| Compound | Symmetry | Case | Method | Remark | Result | expt. |
|---|---|---|---|---|---|---|
| tetragonal TlInSe2 | I4/mcm | - | r2SCAN+rVV10 | - | C33 85.8 GPa; C44 14.3 GPa; C66 13.2 GPa | C33 83.54 GPa (single crystal, ultrasonic pulse-echo overlap), C44 11.88 GPa (single crystal, ultrasonic pulse-echo overlap), C66 11.24 GPa (single crystal, ultrasonic pulse-echo overlap) |
| perovskite terbium manganite | - | - | HSE06 | of the electrons alone, at long wavelengths | n 2.19; refractive index anisotropy (Δn) 0.0848 | - |
| alpha-iron(III) oxide | R-3c, no. 167 | - | RPBE | - | a 5.067 Å; unit cell dimension c 14.039 Å | a = 5.033, c = 13.749 Å (rhombohedral) |
| colquiriite-type lithium strontium aluminum fluoride | - | - | PBE0 | - | E_form -3.8 eV/atom | - |
| CrSb2 | Pnnm | - | HSEsol | - | Cr spin magnetic moment ms 3.33 Bohr magnetons | ordered moment 1.94 μB (marcasite/loellingite type, for Cr, 4 K, neutron diffraction) |
| fluorite europium difluoride | - | - | BLYP | - | C33 108 GPa; C44 25.7 GPa; C66 25.7 GPa | C44 29.9 GPa (fluorite, single crystal, 300 K, ultrasonic) |
| Sr4V2O4(Se2O5)(SeO3)4 | Fdd2 | - | r2SCANh | - | calculated bandgap energy 3.9 eV | band gap 2.66 eV (powder, UV-vis diffuse reflectance) |
| chalcopyrite zinc germanium arsenide | I-42d, no. 122 | - | rev-vdW-DF2 | - | volume per atom 23 Å^3/atom | volume 22.40 Å³/atom (diffraction) |
| europium(III) tungstate (Eu2W3O12) | C2/c, no. 15 | - | HSEsol | - | volume per atom 14 Å^3/atom | volume 13.89 Å³/atom (diffraction) |
| CsCl-type YIr | - | - | B3LYP | in its own antiferromagnetic order | magnetic moment per atom 0.0 μB per atom | - |
| chalcopyrite copper iron sulfide | - | r2SCAN-optimized structure | HISS | - | calculated bandgap energy 2.0 eV | band gap 0.53 eV |
| monoclinic TaNi3 | - | - | HSE06+D3 | - | Ni spin magnetic moment ms 0.00 Bohr magnetons | - |